Simulation summary

We ran r2SCAN on monoclinic In5P4Sb [Cm] (remark: without LO-TO splitting) and found that its maximum zone-center phonon frequency (no LO-TO splitting) is 329 cm⁻¹.
We ran PBEsol on rhombohedral AlCo3Zr2 [R-3m] (remark: without LO-TO splitting) and found that its maximum zone-center phonon frequency (no LO-TO splitting) is 438 cm⁻¹.
When orthorhombic Pb3S4Sn [Amm2] (+1.6% isotropic strain within the (001) plane) is calculated with LDA (remark: without LO-TO splitting), the maximum zone-center phonon frequency (no LO-TO splitting) is 248 cm⁻¹.
When orthorhombic BaCu2P4 [Fddd] (in the unit cell of BaAu2P4) is calculated with r2SCAN (remark: without LO-TO splitting), the maximum zone-center phonon frequency (no LO-TO splitting) is 435 cm⁻¹.
When Cu2ZnPbSe4 [I-4] (at 2 GPa) is calculated with r2SCAN (remark: without LO-TO splitting), the maximum zone-center phonon frequency (no LO-TO splitting) is 214 cm⁻¹.
When MgYSn2 [P4/mmm] (+2.25% shear strain between [001] and [110]) is calculated with PBEsol (remark: without LO-TO splitting), the maximum zone-center phonon frequency (no LO-TO splitting) is 212 cm⁻¹.
When IrAgCu2Al4 [P3m1] is calculated with PBEsol (remark: without LO-TO splitting), the maximum zone-center phonon frequency (no LO-TO splitting) is 362 cm⁻¹.
We ran PBEsol on hexagonal Ge2Mg4PdPt [P-6m2] (remark: without LO-TO splitting) and found that its maximum zone-center phonon frequency (no LO-TO splitting) is 323 cm⁻¹.
When GaAl3BAs5 [R3m] (-2.25% biaxial strain in the (0001) plane) is calculated with HSE06 (remark: without LO-TO splitting), the maximum zone-center phonon frequency (no LO-TO splitting) is 657 cm⁻¹.
When trigonal Co2Sn3 [P-3m1] (in the unit cell of Co2In3) is calculated with r2SCAN (remark: without LO-TO splitting), the maximum zone-center phonon frequency (no LO-TO splitting) is 201 cm⁻¹.
We ran r2SCAN on zinc-blende GaSb [F-43m] (at 1.5 GPa) (remark: without LO-TO splitting) and found that its maximum zone-center phonon frequency (no LO-TO splitting) is 232 cm⁻¹. In the lab, GaSb (F-43m) shows a highest zone-centre phonon of 226 cm⁻¹ (by Raman scattering, on a bulk sample).
We ran PBEsol on orthorhombic CSi6Sn3 [Imm2] (+1% isotropic strain within the (001) plane) (remark: without LO-TO splitting) and found that its maximum zone-center phonon frequency (no LO-TO splitting) is 476 cm⁻¹.
We ran PET-OMAD-S (machine-learned potential) on cubic BaF2 [Fm-3m] (C2/m starting geometry) (remark: without LO-TO splitting) and found that its maximum zone-center phonon frequency (no LO-TO splitting) is 236 cm⁻¹. In the lab, it shows a highest zone-centre phonon of 240.9 cm⁻¹ (fluorite, single crystal, 300 K, Raman spectroscopy).
When tetragonal FMg2N [I4_1/amd] is calculated with PBEsol (remark: without LO-TO splitting), the maximum zone-center phonon frequency (no LO-TO splitting) is 566 cm⁻¹.
When CuSbTe2 [Pnma] is calculated with PBEsol (remark: without LO-TO splitting), the maximum zone-center phonon frequency (no LO-TO splitting) is 187 cm⁻¹.
When arsenopyrite-type AsFeTe (-3% [010] uniaxial strain, lateral dimensions fixed) is calculated with r2SCAN (remark: without LO-TO splitting), the maximum zone-center phonon frequency (no LO-TO splitting) is 342 cm⁻¹.
We ran PBEsol on monoclinic MgNb2S6 [C2/m] (remark: without LO-TO splitting) and found that its maximum zone-center phonon frequency (no LO-TO splitting) is 491 cm⁻¹.
We ran r2SCAN on monoclinic Ag2HgSe3SiTe [Cm] (remark: without LO-TO splitting) and found that its maximum zone-center phonon frequency (no LO-TO splitting) is 400 cm⁻¹.
We ran PET-OMat-S (machine-learned potential) on orthorhombic As5GaSc4 [Imm2] (remark: without LO-TO splitting) and found that its maximum zone-center phonon frequency (no LO-TO splitting) is 273 cm⁻¹.
When monoclinic F4SbTl [C2] (-1% isotropic strain within the (001) plane) is calculated with r2SCAN (remark: without LO-TO splitting), the maximum zone-center phonon frequency (no LO-TO splitting) is 511 cm⁻¹.
We ran PBEsol on orthorhombic Al2CuY [Cmcm] (remark: without LO-TO splitting) and found that its maximum zone-center phonon frequency (no LO-TO splitting) is 359 cm⁻¹.
We ran PET-OMat-S (machine-learned potential) on InAlB2Sb4 [Pmm2] (remark: without LO-TO splitting) and found that its maximum zone-center phonon frequency (no LO-TO splitting) is 486 cm⁻¹.
When monoclinic Pb2Se6Sn3Zn [C2/m] is calculated with r2SCAN (remark: without LO-TO splitting), the maximum zone-center phonon frequency (no LO-TO splitting) is 257 cm⁻¹.
When rhombohedral AsBIn3Sb3 [R3m] is calculated with MACE-MPA-0 (machine-learned potential) (remark: without LO-TO splitting), the maximum zone-center phonon frequency (no LO-TO splitting) is 462 cm⁻¹.
We ran PBEsol on trigonal Ag2InLaO4 [P-3m1] (remark: without LO-TO splitting) and found that its maximum zone-center phonon frequency (no LO-TO splitting) is 628 cm⁻¹.
When orthorhombic Ag2Au [Immm] is calculated with PBEsol (remark: without LO-TO splitting), the maximum zone-center phonon frequency (no LO-TO splitting) is 150 cm⁻¹.
When orthorhombic Cd2PbSTe3Zn [Amm2] is calculated with PET-OMat-S (machine-learned potential) (remark: without LO-TO splitting), the maximum zone-center phonon frequency (no LO-TO splitting) is 182 cm⁻¹.
When rhombohedral Cl6CsInK2 [R3] (+1% isotropic strain within the (0001) plane) is calculated with r2SCAN (remark: without LO-TO splitting), the maximum zone-center phonon frequency (no LO-TO splitting) is 265 cm⁻¹.
When CrB-type BTa (+0.8% isotropic strain within the (001) plane) is calculated with PBEsol (remark: without LO-TO splitting), the maximum zone-center phonon frequency (no LO-TO splitting) is 628 cm⁻¹.
We ran HSE06 on alpha-BLi3N2 (under an applied pressure of 15 GPa) (remark: without LO-TO splitting) and found that its maximum zone-center phonon frequency (no LO-TO splitting) is 1838 cm⁻¹.
When alpha-NbPd3 is calculated with r2SCAN (remark: without LO-TO splitting), the maximum zone-center phonon frequency (no LO-TO splitting) is 207 cm⁻¹.
We ran PET-MAD-S 1.6+D3(BJ) (machine-learned potential) on monoclinic K2O5S2 [P2_1/m] (-0.75% isotropic strain within the (001) plane) (remark: without LO-TO splitting) and found that its maximum zone-center phonon frequency (no LO-TO splitting) is 1157 cm⁻¹.